Computed values

DFT (PBE) gives intermetallic Tm9Ni7Zn12In2 (space group Fm-3m) a formation energy per atom of -0.30 eV atom⁻¹.

HSE06@PBE predicts that cubic barium zirconate (space group Pm-3m) (starting from the P4mm structure) has a calculated lowest direct bandgap of 5.296 eV. Measurements on it find a smallest direct gap of 4.86 eV (cubic perovskite, UV-visible transmittance).

DFT (PBE) predicts that Pd2Ni2GeSi3 (space group Pm) has a density of states within about 0.2 eV of the Fermi energy of 0.299 states/eV per atom.

MACE-MPA-0 (machine-learned potential) predicts that Pb2GeSe3 (space group P-3m1) (ε_biax = +1% in the (10-10) plane) has an energy difference ΔE with respect to the unstrained lattice of 1.207 meV per atom and a mean in-plane stress σ_∥ (positive = tensile) of 0.704 GPa.

AM05 predicts that Y3CCl5 (space group P-62m) has a volume of 22.7 Å3/atom.

PBE+D3(BJ) predicts that SrCdAsI (space group Pmm2) has a formation energy per atom of -0.75 eV atom⁻¹.

DFT-LDA gives LaAs3O8 (space group Cm) (pressure: 3 GPa) a volume of 11.0 Å3/atom.

DFT (PBEsol) gives intermetallic Ru4Cu3Al3 (space group C2/m) (ε_biax = -1.5% in the (001) plane) a density of states within about 0.2 eV of the Fermi energy of 0.754 states/eV per atom, an energy difference ΔE with respect to the unstrained lattice of 3.214 meV per atom and a mean in-plane stress σ_∥ (positive = tensile) of -2.646 GPa.

rev-vdW-DF2 predicts that Ge2Sb2S5 (space group P-3m1) has a volume of 22.3 Å3/atom.

DFT (PBE) gives ordered Si0.5Ge0.5 (space group P-3m1) a volume of 22.1 Å3/atom.

PET-OMat-S (machine-learned potential) gives lithium iron telluride (Li2FeTe2) (space group P-4m2) (remark: not the ground state) a Voigt–Reuss–Hill shear modulus of 11.60 GPa, a Young's modulus (Voigt–Reuss–Hill average) of 30.08 GPa, a C11 of 51.45 GPa, a C12 of 10.45 GPa, a C13 of 15.98 GPa and a C33 of 35.55 GPa.

revPBE+D3(BJ) predicts that 2H-aluminum nitride (+1% axial strain in the [11-20] direction) has an electron band mass of 0.37 m_e.

PET-MAD-S 1.6+D3(BJ) (machine-learned potential) predicts that ordered NaCl0.8Br0.2 (space group R-3m) (+2.4% (0001) biaxial strain, out-of-plane dimension fixed) has an energy difference ΔE with respect to the unstrained lattice of 4.905 meV per atom and a mean in-plane stress σ_∥ (positive = tensile) of 1.401 GPa.

DFT (PBEsol) predicts that Mg2AsH (space group P4/mmm) (remark: without LO-TO splitting) has an ω_max(Γ) of 861 1/cm.

SevenNet-l3i5+D3(BJ) (machine-learned potential) predicts that TiSn2S3Se3 (space group P3m1) has a volume of 22.6 Å3/atom.

DFT (PBEsol) predicts that potassium lithium vanadium sulfide (K2LiVS4) (space group Fddd) (ε_biax = +2% in the (001) plane) has an electron band mass of 1.63 m_e.

HSE06@PBE predicts that magnesium zinc oxide (MgZn2O3) (space group Cm) (-2% axial strain in the [010] direction) has a calculated lowest direct bandgap of 3.114 eV. In experiments on MgZn2O3 (alloy, P63mc), the band gap is 3.99 eV (film, optical transmission).

DFT (PBEsol) gives YAlO3 (yttrium orthoaluminate) (space group R-3c) (pressure: 2 GPa) a volume of 10.0 Å3/atom. Experiment gives YAlO3 (P63/mmc) at ambient pressure a volume of 12.34 Å³/atom (diffraction).

DFT (PBEsol) gives gallium aluminum indium nitride (Ga3AlIn2N6) (space group P31m) a lowest zone-centre optic mode frequency (negative when imaginary) of 116.8 1/cm.

DFT (r2SCAN) gives YScAlN3 (space group Imm2) (+1.2% uniaxial strain along [001]) a hole eff. mass (directional harmonic avg.) of 0.401 m_e, an energy difference ΔE with respect to the unstrained lattice of 1.857 meV per atom and an axial stress under uniaxial loading (tensile positive) of 4.403 GPa.

DFT (PBE) predicts that Ta4O5S5 (space group P-1) has a volume of 23.9 Å3/atom.

DFT (PBE) predicts that SiO2 (silica) (space group Cc) has a static dielectric constant of 3.9. When SiO2 (amorphous, fused quartz) is measured, the static permittivity is 3.9 (at 1 MHz).

DFT (PBE) gives zirconium nickel zinc germanide (Zr2NiZnGe2) (space group Immm) (ε_biax = -2.4% in the (010) plane) a volume of 16.3 Å3/atom.

AM05 gives ordered Zn0.25Cd0.75S (space group Pm) (P1 ordering, 42% unlike pairs) an energy relative to the Cm ordering of -2.458 meV per atom.

hybrid DFT (HSE06) predicts that a sheet of AlP (aluminum phosphide) has an ionization potential of 5.82 eV.

DFT (r2SCAN) gives lanthanum lead chloride (La5Pb3Cl) (space group P63/mcm) a lowest zone-centre optic mode frequency (negative when imaginary) of 38.12 1/cm.

DFT (PBE) gives InGaAsSb (space group R3m) a unit-cell parameter a of 4.388 angstrom, a c-axis length of 21.47 angstrom, a ρ_calc of 5.305 g/cm³ and a mean nearest-neighbor separation of 2.590 angstrom.

HSE06@PBE predicts that tetragonal zirconium dioxide (-1% axial strain in the [110] direction) has a calculated band gap E_g of 6.10 eV. Experimentally, unstrained ZrO2 (tetragonal, P42/nmc) has a band gap of 5.8 eV.

DFT (PBE) predicts that intermetallic MnRuCo2Pb2 (space group P-3m1) (-0.75% axial strain in the [1-100] direction) has a unit-cell parameter a of 4.387 angstrom, a c-axis length of 5.700 angstrom, a ρ_calc of 11.97 g/cm³, a mean nearest-neighbor separation of 2.671 angstrom, a shortest center-to-vertex distance in the Pb coordination polyhedron of 2.634 angstrom and a d_max from Pb to its first coordination shell of 3.066 angstrom.

DFT (PBE) predicts that BIn2N3 (space group P3m1) has an electron band mass of 0.08 m_e.

SevenNet-l3i5 (machine-learned potential) gives NaO (sodium peroxide) (space group Immm) a volume of 13.8 Å3/atom. When NaO (P-62m) is measured, the volume is 12.48 Å³/atom (diffraction).

GFN1-xTB (tight binding) predicts that Ge9Si (space group R3m) (+1.5% biaxial strain in the (10-10) plane) has an energy difference ΔE with respect to the unstrained lattice of 4.204 meV per atom and a mean in-plane stress σ_∥ (positive = tensile) of 1.829 GPa.